wurtzite GaAs by GW (G₀W₀@PBE) → computed smallest direct gap 1.180 eV; vs experiment: GaAs (zincblende, F-43m): band gap 1.42 eV (300 K, spectroscopic ellipsometry)